Zr2WTa3 (R-3m) was studied in vdW-DF2, where its near-Fermi-level density of states (DOS, window half-width ≈ 0.2 eV) equals 1.669 states/eV per atom. Within GGA-PBEsol, SrCr2C2 (I4/mmm) (-0.5% biaxial strain in the (001) plane) is found to have a frequency of the lowest Γ-point optical mode (negative values denote imaginary frequencies) of 88.41 1/cm. Within evGW@r2SCAN, aluminum arsenide (P4_2/mnm) is found to have a calculated energy band gap of 2.3 eV. In experiments on AlAs (zinc blende, F-43m), the band gap is 2.2 eV (300 K). Within DFT-LDA, Cs5F4Cl (C2/m) (sheared by +1.12% between the [100] and [010] axes) is found to have a strain energy of 0.262 meV atom⁻¹ and a shear stress of 0.286 GPa. CoCuPd8 (Cmmm) (external pressure of 9 GPa) was studied in r²SCAN, where its average volume per atom equals 14 Å³/atom. Within r2SCAN+D3(BJ), copper metasilicate (Pmma) (+0.5% equibiaxial strain in (001)) (remark: not the ground state) is found to have an average volume per atom of 11 Å³/atom. As measured, unstrained CuSiO3 (R-3) has a volume of 15.50 Å³/atom (diffraction). Within HSE, Mg2ZnO3 (C2/c) is found to have a calculated minimum direct band gap of 4.869 eV. Within HSE, aluminum tetraoxycarbide (Cmc2_1) (+0.75% uniaxial deformation along [001]) is found to have a calculated energy band gap of 5.1 eV. Within GGA-PBEsol, RbSbO2 (C2/c) is found to have a calculated minimum direct band gap of 2.121 eV. Within r²SCAN, Hg7SeTe6 (R3m) is found to have a density ρ of 7.699 g/cm^3, an avg. NN distance rNN of 2.809 Å, an a of 4.613 Å, a unit-cell parameter c of 78.95 Å and an avg. NN distance at the Hg site (4 neighbors) of 2.824 Å. Within r²SCAN, Y2In3Ga3P8 (P3m1) is found to have a frequency of the lowest Γ-point optical mode (negative values denote imaginary frequencies) of -30.81 1/cm. Within HSE, Ba2HfSe4 (I4/mmm) (+0.5% biaxial strain in the (001) plane) is found to have a calculated energy band gap of 1.2 eV. Within SevenNet-0 (machine-learned potential), SnTe3 (P4/mmm) (remark: without LO-TO splitting) is found to have a top zone-centre optical mode of 75 1/cm. ScHf2N2 (Immm) was studied in rSCAN, where its near-Fermi-level density of states (DOS, window half-width ≈ 0.2 eV) equals 0.459 states/eV per atom. Within HSE06+D3(BJ), MgB2F8 (C2/m) (remark: doubtful) is found to have an average volume per atom of 12 Å³/atom. 3C-SiC (F-43m) (+0.75% shear strain between [110] and [001]) was studied in r2SCAN+D4, where its calculated energy band gap equals 1.7 eV. In experiments on unstrained SiC (3C, F-43m), the band gap is 2.4 eV (300 K).